Simulation summary

Crystal	Space group	Case	lab value	Functional	Remark	Result
CdLi3GeP3	Cc, No. 9	-	-	r2SCAN	-	formation energy from the elements -0.50 eV atom⁻¹
Ni2ScB2C	I4/mmm, No. 139	-	superconducting temperature = 15 K (approximate; metastable phase quenched from high temperature)	isotropic Eliashberg theory in r²SCAN	-	superconducting critical temperature T_c from the isotropic Eliashberg equations 22.8 K
Ti2V4C5	C2/m	-	-	phonons alone in r²SCAN, at 300 K	-	electronic mean free path ℓ at room temperature calculated with r²SCAN 10.9 nm
GaGeAsSe	P63mc	-	-	r²SCAN+rVV10	-	formation energy from the elements -0.36 eV atom⁻¹
LiGeS	P-3m1, No. 164	-	-	HSE06	-	theoretical E_g^dir 0.41 eV
TiWO2	Pmn21	-	-	r2SCAN	-	crystal density 9.04 g/cm^3; cohesive energy per atom 6.84 eV atom⁻¹; N(E_F) 0.368 per eV per atom
AlScCO	P3m1, No. 156	-	-	HSE06	or more	minimum vertical separation between the two lowest conduction bands near the CBM (HSE06) 3 eV
Mo2C8O2NCl4	Cmmm, No. 65	-	-	r2SCAN	-	reflectivity difference ΔR between polarisations at λ = 633 nm 75 points
Sn3LaKTe5	R3m, No. 160	temperature: 600, bands: hse06, carriers: electrons, doping: 19	-	r²SCAN's bands fitted to HSE06's (with spin-orbit coupling)	-	HSE06+SOC band gap of the bands used 0.53 eV
AlFeN2	P-4m2, No. 115	-	-	r2SCAN	-	cell volume per atom 10.7 A^3/atom
ordered Cd0.5Zn0.5As2	P21/c, No. 14	-	-	r²SCAN+rVV10	-	crystal density 5.32 g/cm^3; decomposition energy (negative if stable) 1 meV/atom; cohesive energy per atom 2.71 eV atom⁻¹
Os3Ge4As3	Im-3m, No. 229	-	-	HSE06	-	theoretical bandgap 0.88 eV
La2O	P4/mmm, No. 123	(001) slab	-	r2SCAN	-	surface energy 0.77 J/m2
Nb3ScO6	R-3, No. 148	-	-	HSE06	-	net magnetic moment μ 0.00 μ_B/atom
ZnMoO4	P2/c	-	optical gap = 3.17 eV (at an unstated temperature, by optical absorption, on a powder of microcrystals); ZnMoO4 (P-1): density = 4.34 g/cm³	r²SCANh	-	theoretical E_g^dir 3.43 eV; theoretical E_gap with SO coupling 3.40 eV; crystal density 5.76 g/cm^3; decomposition energy (negative if stable) -23 meV/atom
TiPdSr2O5	Cmcm, No. 63	-	-	r2SCAN	-	formation energy from the elements -2.73 eV atom⁻¹
Mo6P5Te2	R3m, No. 160	-	-	r²SCAN+D4	-	cell volume per atom 16.7 A^3/atom
TlHf3N	Cmcm, No. 63	-	-	r2SCAN	-	bulk modulus B_0 148 GPa
ThSe	Fm-3m, No. 225	(100) slab	-	r2SCAN	-	work function φ 2.38 eV
RbTaO3	Pm-3m	-	-	r2SCAN	-	bulk modulus B_0 206 GPa
Nb6IrSi	F4132	(331) surface	-	r2SCAN	-	surface energy 2.62 J/m2
TiSc4O8	Amm2, No. 38	-	-	r2SCAN	-	cell volume per atom 12.9 A^3/atom
ordered Hf0.5Zr2.5N4	R-3m, No. 166	(01-15) slab	-	r2SCAN	-	surface energy 1.86 J/m2
BeB2S4	I-4, No. 82	-	-	r²SCAN+rVV10	-	cell volume per atom 14.0 A^3/atom